Computed values

GeBi₂Sb₂Se₇ (space group P3m1, trigonal) was studied in rev-vdW-DF2 (remark: doubtful: the gap is so narrow that the bands may be crossed or inverted), where its calculated Eg^dir equals 0.085 eV.

B1 zinc(II) oxide (+4.5% biaxial strain in the (001) plane) was studied in GW (G0W0 from PBE), where its calculated Eg^dir equals 2.516 eV. When unstrained ZnO (P63mc) is measured, the band gap is 3.2 eV (300 K).

ordered CdSe₀.₇₅Te₀.₂₅ (space group P3m1, trigonal) (-1.2% biaxial strain in the (0001) plane) was studied in HSE06, where its calculated Eg^dir equals 0.859 eV.

ordered InSb₀.₅P₀.₅ (space group P4̄m2, tetragonal) was studied in PBE0, where its calculated Eg^dir equals 0.848 eV.

Within HSEsol, Li₃BiO₄ (space group Pmn2₁, orthorhombic) is found to have a calculated Eg^dir of 2.824 eV.

Within PBEsol, ordered Sc₀.₅In₀.₂₅Ga₀.₂₅N (space group P2₁/m, monoclinic) is found to have a calculated Eg^dir of 1.371 eV.

ScCu₂InO₄ (space group P3̄m1, trigonal) (+3% biaxial strain in the (0001) plane) was studied in PBEsol, where its calculated Eg^dir equals 1.026 eV.

TiSiO4 (space group C2) (+4.5% uniaxial strain along [001], other dimensions held) was studied in HSEsol, where its calculated Eg^dir equals 5.214 eV.

Within PBEsol, GeSi₂ (space group P3̄m1, trigonal) (-1.2% biaxial strain in the (0001) plane) is found to have a calculated Eg^dir of 1.053 eV.

Within HSE06@PBE, B4 magnesia (+2.4% uniaxial strain along [0001]) is found to have a calculated Eg^dir of 5.133 eV. As measured, unstrained MgO (Fm-3m) has a band gap of 7.8 eV.

NaAsSSe (space group R3m) was studied in HSE06@PBE, where its calculated Eg^dir equals 2.191 eV.

Ga2AlAs3 (space group P3m1) (-1.6% biaxial strain in the (10-10) plane) was studied in HSE06, where its calculated Eg^dir equals 1.408 eV.

alpha-quartz GeO2 (space group P3221) was studied in r2SCAN+D3(BJ), where its calculated Eg^dir equals 3.931 eV. Experimentally, it has a band gap of 6.6 eV (hexagonal, quartz type).

cubic Ca₃NAs (on the lattice of Ca3NP) was studied in LDA, where its calculated Eg^dir equals 0.476 eV.

ordered Mg₀.₅Zn₀.₅O (space group P3m1, trigonal) was studied in PBEsol, where its calculated Eg^dir equals 1.692 eV. In the lab, Mg0.5Zn0.5O (alloy, P63mc) shows a band gap of 4.5 eV (film).

BiSbS3 (space group Cc) was studied in LDA, where its calculated Eg^dir equals 1.400 eV.